KRbI2O6 [Pm] | r²SCAN | heat of formation -1.04 eV atom⁻¹
ThSe2Cl2 [C2/m] | MACE-MPA-0+D3(BJ) (machine-learned potential) | heat of formation -1.77 eV atom⁻¹
TaPd3 [Pmmn] | r²SCAN | heat of formation -0.48 eV atom⁻¹ [experiment: TaPd3 (I4/mmm): formation enthalpy -144.4 kJ/mol (direct synthesis calorimetry at 1473 K)]
Cu3SbTeS3 [R3m] | SevenNet-0 (machine-learned potential) | heat of formation -0.19 eV atom⁻¹
SrPd2Al3 [P6/mmm] | SevenNet-l3i5 (machine-learned potential) | heat of formation -0.73 eV atom⁻¹
CoPtH6 [R-3] | HSE | heat of formation 0.09 eV atom⁻¹
BaPtSe [P63/mmc] | r²SCAN | heat of formation -1.33 eV atom⁻¹
magnesium hexafluorostannate (MgSnF6) [Fm-3m] | PET-MAD-S 1.6 (machine-learned potential) | heat of formation -3.17 eV atom⁻¹
CaCuRuGe2 [I-4m2] | GGA-PBEsol | heat of formation -0.41 eV atom⁻¹
Pt5SiAs [P4/mmm] | DFT-LDA | heat of formation -0.25 eV atom⁻¹
AuCuHgGeS4 [I-4] | GGA-PBEsol | heat of formation -0.23 eV atom⁻¹
Gd5ScTeO12 [P1] | MACE-MPA-0 (machine-learned potential) | heat of formation -3.20 eV atom⁻¹
K3BrCl2F6 [C2/m] | PET-MAD-S 1.6 (machine-learned potential) | heat of formation -1.87 eV atom⁻¹
Pb2GeSi5 [P3m1] | GGA-PBEsol | heat of formation 0.33 eV atom⁻¹
Zr3VP4 [P3m1] | RPA@r²SCAN (remark: doubtful: it includes the strain energy of another functional's geometry) | heat of formation -1.27 eV atom⁻¹
InAlGaAs2P [Cm] | GGA-PBEsol | heat of formation -0.30 eV atom⁻¹
Ga3AlNSb2As [Pm] | SOGGA11 | heat of formation -0.07 eV atom⁻¹
Pb2C [I-4m2] | GGA-PBEsol | heat of formation 1.11 eV atom⁻¹
hexagonal Ge2Bi2Te5 [P-3m1] | DFT-LDA | heat of formation -0.14 eV atom⁻¹ [experiment: formation enthalpy -210 kJ/mol (powder, 298 K, EMF of concentration cells)]
Al3Ga2N4P [Imm2] | PET-OMat-S (machine-learned potential) | heat of formation -0.83 eV atom⁻¹
Ti3Pt2Al [P4/mmm] | HSE | heat of formation -0.80 eV atom⁻¹
Ca2Mg3Au [R-3m] | SevenNet-l3i5 (machine-learned potential) | heat of formation -0.31 eV atom⁻¹
Al6GaP3As4 [R3m] | HSE (remark: doubtful: it includes the strain energy of another functional's geometry) | heat of formation -0.64 eV atom⁻¹
GaClBr2 [P1] | r²SCAN+D3(BJ) | heat of formation -1.17 eV atom⁻¹
Au3PSe4 [Pmn21] | DFT-LDA (remark: doubtful: it includes the strain energy of another functional's geometry) | heat of formation 0.10 eV atom⁻¹
In5Sn [Cmmm] | GGA-PBEsol | heat of formation 0.00 eV atom⁻¹
Bi2TeO6 [Ccce] | MACE-MPA-0+D3(BJ) (machine-learned potential) | heat of formation -1.36 eV atom⁻¹
TaW2MoN4 [Amm2] | r²SCAN | heat of formation -0.53 eV atom⁻¹
K2CdSiS4 [C2] | r²SCAN | heat of formation -1.17 eV atom⁻¹
SrCAs2 [R-3m] | GGA-PBEsol | heat of formation 0.27 eV atom⁻¹
Sr4TeSI2 [P2/m] | PET-OMat-S (machine-learned potential) | heat of formation -1.58 eV atom⁻¹
Ti2ZnNi3Al2 [P-4m2] | WC | heat of formation -0.57 eV atom⁻¹